Crystal & Space group & Theory & Remark & Result & observed \\
\hline
CuRbC$_2$ & P4$_2$/mmc, tetragonal & DFT-HSE06 & - & calculated smallest direct gap 3.09 eV & - \\
Bi$_2$O$_2$S & Pnnm, orthorhombic & DFT-HSE06 & - & calculated smallest direct gap 2.04 eV & - \\
Li3AuO & Pm-3m & r2SCANh & - & calculated smallest direct gap 1.57 eV; calculated band gap with SOC 0.97 eV; crystallographic density D$_x$ 6.44 g/cm3; E$_{compound}$ − E$_{competing}$ phases 147 meV atom⁻¹ & - \\
MnPdF6 & R-3 & r2SCAN+U & - & calculated smallest direct gap 0.97 eV & - \\
CaSiAs2 & I-42d & DFT-HSE06 & - & calculated smallest direct gap 2.00 eV & - \\
V$_2$CsAsO$_8$ & P$\bar{3}$, trigonal & DFT-HSE06 & - & calculated smallest direct gap 4.31 eV & - \\
MgSO4 & I-4 & DFT-HSE06 & - & calculated smallest direct gap 7.39 eV; crystallographic density D$_x$ 1.88 g/cm3; E$_{compound}$ − E$_{competing}$ phases 13 meV atom⁻¹ & MgSO4 (orthorhombic): density = 2.908 g/cm³ (calculated crystallographic density) \\
Fr2GeH6 & Fm-3m & DFT-HSE06 & - & calculated smallest direct gap 2.66 eV & - \\
Hf$_2$MgSrO$_6$ & Cmcm, orthorhombic & r2SCAN+U & - & calculated smallest direct gap 4.47 eV & - \\
ordered Ba$_{0.5}$Sr$_{0.5}$F$_2$ & I4$_1$/amd, tetragonal & DFT-HSE06 & - & calculated smallest direct gap 8.92 eV & - \\
CuFeK$_2$Sb$_2$ & P$\bar{4}$m2, tetragonal & DFT-r2SCAN & - & calculated smallest direct gap 0.54 eV & - \\
LiNH$_3$Br & Pmn2$_1$, orthorhombic & DFT-HSE06 & - & calculated smallest direct gap 5.84 eV & - \\
Na2MgGeO4 & Pc & r2SCANh & - & calculated smallest direct gap 5.06 eV; crystallographic density D$_x$ 3.24 g/cm3; E$_{compound}$ − E$_{competing}$ phases -5 meV atom⁻¹ & - \\
CuYOSe & P4/nmm, tetragonal & DFT-HSE06 & - & calculated smallest direct gap 2.43 eV & optical gap = 2.58 eV (polycrystal, bulk sample) \\
ScAgSe$_2$ & R3m, rhombohedral & DFT-HSE06 & - & calculated smallest direct gap 2.43 eV & - \\
FeCsSe$_2$ & C2/m, monoclinic & r2SCAN+rVV10 & - & calculated smallest direct gap 1.37 eV & - \\
LuRbF$_4$ & Cmcm, orthorhombic & DFT-HSE06 & - & calculated smallest direct gap 8.08 eV; crystallographic density D$_x$ 4.60 g/cm3 & - \\
RbLiS & P4/nmm & r2SCAN+rVV10 & - & calculated smallest direct gap 3.51 eV & - \\
Ba3Ti3O6(BO3)2 & P31m & DFT-HSE06 & - & calculated smallest direct gap 4.58 eV & - \\
α-SnSe & Pnma, orthorhombic & DFT-HSE06 & - & calculated smallest direct gap 1.30 eV & smallest direct gap = 1.07 eV (orthorhombic (GeS-type, Pnma), single crystal, 20 K, photoreflectance) \\
PdBrCl & P2$_1$/m, monoclinic & DFT-HSE06 & - & calculated smallest direct gap 2.45 eV & - \\
Pb$_4$TlCs$_3$ & Pmmn, orthorhombic & DFT-HSE06 & - & calculated smallest direct gap 0.95 eV & - \\
Ba$_4$NI$_4$Cl & I222, orthorhombic & DFT-HSE06 & - & calculated smallest direct gap 2.84 eV & - \\
Co3Cr2F15 & C2/c & r2SCAN+U & - & calculated smallest direct gap 1.12 eV & - \\
HfLa$_2$SeS$_4$ & Pmc2$_1$, orthorhombic & DFT-HSE06 & - & calculated smallest direct gap 0.71 eV & - \\
Nd3Cu3Bi4 & I-43d & DFT-PBE & 4f levels left out & calculated smallest direct gap 0.38 eV & - \\
SnInAgSe$_4$ & I$\bar{4}$, tetragonal & HSE06+D3 & - & calculated smallest direct gap 1.59 eV; crystallographic density D$_x$ 5.84 g/cm3; E$_{compound}$ − E$_{competing}$ phases 8 meV atom⁻¹ & - \\
Rh$_2$MnS$_4$ & Fd$\bar{3}$m, cubic & DFT-r2SCAN & - & calculated smallest direct gap 0.95 eV & - \\
Hf$_2$HgSrO$_6$ & Imm2, orthorhombic & DFT-HSE06 & - & calculated smallest direct gap 3.13 eV & - \\
AlAsO$_4$ & P3$_1$21, trigonal & DFT-HSE06 & - & calculated smallest direct gap 6.35 eV & - \\
LiPbF3 & R3c & DFT-r2SCAN & - & calculated smallest direct gap 4.85 eV & - \\
Cr$_2$CaSrO$_4$ & P4/mmm, tetragonal & DFT-HSE06 & - & calculated smallest direct gap 2.53 eV & - \\